First-principles data

compound & symmetry & system & method & remark & result & experiment \\
\hline
BaTiH4 & R-3m & - & rMS-RPBEl & - & energy of formation -0.14 eV/atom & - \\
Zn$_4$S$_2$SeTe & P3m1, No. 156 & - & MACE-MPA-0 (machine-learned potential) & - & shear modulus (Hill average) 22.82 GPa; Young's modulus (Hill average) 59.97 GPa; elastic constant C11 84.12 GPa; elastic constant C12 39.76 GPa; elastic constant C13 31.66 GPa; elastic constant C33 110.1 GPa & - \\
Fe7Mn & Pmmm & - & PET-OMat-S (machine-learned potential) & - & bulk modulus 147 GPa & - \\
RbCuCoTe$_2$ & I$\bar{4}$m2, No. 119 & - & PBEsol+DMFT & - & largest lasting moment of a d shell in the paramagnet 2.837 μB; largest instantaneous moment of a d shell 2.876 μB & - \\
Zr2Ir2GaAl & P-6m2 & - & PET-OMAD-S (machine-learned potential) & - & bulk modulus 145 GPa & - \\
Sn$_3$PbO$_8$ & Pm, No. 6 & (001) biaxial strain, ε = -1% & HSE06 hybrid DFT & - & computed smallest direct gap 2.073 eV; median energy of the optical transitions 9.272 eV & - \\
Ba$_2$ScBiSn$_2$O$_9$ & Cmmm, No. 65 & - & mTASK & - & median energy of the optical transitions 8.590 eV & - \\
rocksalt SnSb & - & - & PBEsol+D3(BJ) & - & computed band gap 0.00 eV & SnSb (alloy, R-3m): band gap = 0 eV (metallic, no gap) \\
Cd$_4$HgO$_5$ & C2/m, No. 12 & - & SevenNet-0 (machine-learned potential) & - & bulk modulus 130 GPa & - \\
LiCd$_2$InSe$_4$ & I$\bar{4}$2m, No. 121 & (001) biaxial strain, ε = +3% & vdW-DF & - & hole mass (harmonic mean over directions) 0.372 m_e & - \\
Sn$_2$HfBr$_8$ & C2/m, No. 12 & - & TASK & - & computed band gap 3.33 eV & - \\
C$_{10}$H$_{22}$ & P$\bar{1}$, No. 2 & 1 GPa & CAM-B3LYP & - & computed band gap 11.44 eV & - \\
C$_8$H$_{10}$N$_{14}$O$_4$ & P$\bar{1}$, No. 2 & - & r2SCAN+D4 & - & volume 9.7 Å³/atom & volume = 9.96 Å³/atom (150 K, diffraction) \\
Pt3Pd4Cu & I4/mmm & at 15 GPa & r2SCAN meta-GGA & - & volume 13.8 Å³/atom & - \\
fluorite-type NiSi$_2$ & - & (001) biaxial strain, ε = -0.75% & r2SCAN meta-GGA & - & density of states within about 0.2 eV of the Fermi level 0.273 states/eV per atom; mean Fermi velocity 6.710 10⁵ m/s; energy relative to the unstrained cell 0.208 meV/atom; mean in-plane stress, positive in tension -0.680 GPa & - \\
Co$_5$PtNi$_2$ & I4/mmm, No. 139 & - & HSE06 hybrid DFT & doubtful: the run may have ended in a false, metastable or unconverged electronic or spin state & energy of formation -0.16 eV/atom & - \\
CoAg$_2$Al$_2$ & R3m, No. 160 & magnetic moments reversed on every other (0001) plane & GGA-PBEsol & - & net moment 0.00 μB/atom & - \\
ZnGaNO & Pca21 & -3% uniaxial strain along [100] & GGA-PBEsol & - & volume 11.5 Å³/atom & - \\
MnFe$_8$Pt$_2$Pd & Amm2, No. 38 & [001], [010] shear strain component = +6.75% & r2SCAN meta-GGA & not the ground state & spin polarisation near the Fermi level -60.92 %; largest spin moment on one atom 3.858 μB; energy relative to the unstrained cell -6.593 meV/atom; shear stress -1.583 GPa & - \\
MoP2 & P6/mmm & - & GGA-PBEsol & - & density of states within about 0.2 eV of the Fermi level 0.662 states/eV per atom & - \\
MoOBr$_2$ & C2/m, No. 12 & (100) biaxial strain, ε = +3.6% & SG4 & - & density of states within about 0.2 eV of the Fermi level 0.432 states/eV per atom & - \\
Ca$_2$Pd$_4$As$_3$Sb & P$\bar{4}$m2, No. 115 & - & PET-OMat-S (machine-learned potential) & - & shear modulus (Hill average) 17.02 GPa; Young's modulus (Hill average) 47.85 GPa; elastic constant C11 99.13 GPa; elastic constant C12 65.51 GPa; elastic constant C13 83.94 GPa; elastic constant C33 120.9 GPa & - \\
HfFeSi & P4/nmm & - & GGA-PBEsol & - & computed band gap 0.00 eV & - \\
CdZn$_5$S$_5$Se & P3m1, No. 156 & - & GGA-PBEsol & - & lowest optical phonon at the zone centre (negative if imaginary) 29.57 cm⁻¹; mean electronic relative permittivity 6.282; long-wavelength refractive index (mean over directions) 2.506 & - \\
MnFe$_2$Ni$_5$ & Cmmm, No. 65 & - & PET-OMat-S (machine-learned potential) & - & shear modulus (Hill average) 81.26 GPa; Young's modulus (Hill average) 208.5 GPa; Poisson's ratio (Hill average) 0.283; longitudinal speed of sound in a polycrystal 5.629 km/s; transverse speed of sound in a polycrystal 3.096 km/s; elastic Debye temperature 458.3 K & - \\
BaSrSb2O6 & Cm & - & r2SCAN meta-GGA & - & computed smallest direct gap 2.033 eV & - \\
NbIr$_2$Co & P4/mmm, No. 123 & - & HSE06 hybrid DFT & doubtful: it includes the strain energy of another functional's geometry & energy of formation -0.43 eV/atom & - \\
Mg$_2$Cd$_2$S$_3$Se & Amm2, No. 38 & - & MN12-SX & - & computed band gap 2.57 eV & - \\
Ag4Co & Ibam & - & MS1 & - & net moment 0.39 μB/atom & - \\
CsBaP & P4/nmm, No. 129 & - & GGA-PBEsol & - & lowest optical phonon at the zone centre (negative if imaginary) 21.75 cm⁻¹ & - \\
CuAgPO$_3$ & Pc, No. 7 & - & GGA-PBEsol & - & lowest optical phonon at the zone centre (negative if imaginary) 30.37 cm⁻¹ & - \\
VTe$_2$ & P6$_3$mc, No. 186 & (0001) biaxial strain, ε = +0.75% & BEEF-vdW & - & density of states within about 0.2 eV of the Fermi level 0.839 states/eV per atom; spin polarisation near the Fermi level 76.82 %; largest spin moment on one atom 1.369 μB & - \\